Computed values

With r2SCAN+SOC, we obtain for TiTaNbRu3(110) [P4mm] (d_slab = 8.6 Å) (remark: doubtful: it includes the strain energy of another functional's geometry) a surface formation energy of 2.52 J/m^2.
With HSE06, we obtain for Ru3Rh [P-6m2] an elastic stiffness coefficient c33 of 686.1 GPa, an elastic stiffness coefficient c44 of 165.8 GPa and a Poisson's ratio (Voigt–Reuss–Hill average) of 0.267.
With vdW-DF-C09, we obtain for the (110) surface of AgCu [P4/mmm] (6.1 Å film) (remark: doubtful: it includes the strain energy of another functional's geometry) a surface formation energy of 1.73 J/m^2.
Calculations on a neutral Pt vacancy defect (Vac_{Pt}) (site 2 of 3) in TaRh6Pt5 [Cmmm] (supercell size: 36 atoms, reference: pure elements) with MACE-MPA-0 (machine-learned potential) yield an energy of formation of 1.97 eV.
Calculations on the (10-10) surface of Ru4Pt [P63/mmc] (9.4 Å film) with r2SCAN yield a work function φ of 4.96 eV.
With HSE06, we obtain for the (001) surface of Ti2VC2 [C2/m] (5.5 Å film) a work function φ of 2.75 eV.
Calculations on WRh5 [Amm2] with mBEEF yield a calculated band gap of 0.00 eV.
With LDA, we obtain for a neutral Cd vacancy defect (Vac_{Cd}) (site 3 of 3) in Cd3Zn4S4Se3 [R3m] (42-atom supercell) (remark: doubtful: the moment doesn't fit the electron count, so bands are partly filled on this k-mesh) a M_tot per cell of 0.749 Bohr magnetons and a maximum atom-resolved spin moment of 0.140 Bohr magnetons.
Calculations on InSn2(001) [I4/mmm] (d_slab = 22.1 Å) with r2SCAN yield a surface formation energy of 0.35 J/m^2.
Calculations on Mg3Y3PtSi2 [P31m] with r2SCAN yield a near-Fermi-level density of states (DOS, window half-width ≈ 0.4 eV) of 0.335 states/eV per atom.
Calculations on a Nb substitutional on Ti (Nb_{Ti}) (next to 2 As, 3 Ga and 10 Ti) in Ti10Ga3As3 [P-62m] (1 in every 20 substituted) with r2SCAN yield a unit-cell parameter a of 7.552 Å, a c-axis length of 5.185 Å, a mean distance between the dopant and its 15 nearest neighbours of 3.036 Å and a relative change in mean atomic volume of 0.126 %.
With PBEsol, we obtain for ZnMoO4 [C2/c] an average volume per atom of 11.3 Å³/atom. Measurements on ZnMoO4 (P-1) find a volume of 14.27 Å³/atom (diffraction).
With HSEsol, we obtain for KCrOsO6(11-20) [P312] (d_slab = 5.1 Å) (remark: not the ground state; doubtful: this k-mesh is coarse for a metal) an electron affinity χ of 3.93 eV.
Calculations on FeCoNi8 [P4/m] with PBEsol+DMFT yield a maximum long-time d-shell magnetic moment in the paramagnetic phase of 2.505 Bohr magnetons and a maximum instantaneous local moment of a d shell of 2.741 Bohr magnetons.
Calculations on Au8Cu(001) [I4/mmm] (d_slab = 7.9 Å) with HSE06 (remark: doubtful: it includes the strain energy of another functional's geometry) yield a surface formation energy of 1.02 J/m^2.
With r2SCAN, we obtain for a neutral N vacancy (site 2 of 6) in YScAlN3 [P3m1] (48-atom cell, from the pure elements) (remark: doubtful) an energy of formation of 2.85 eV.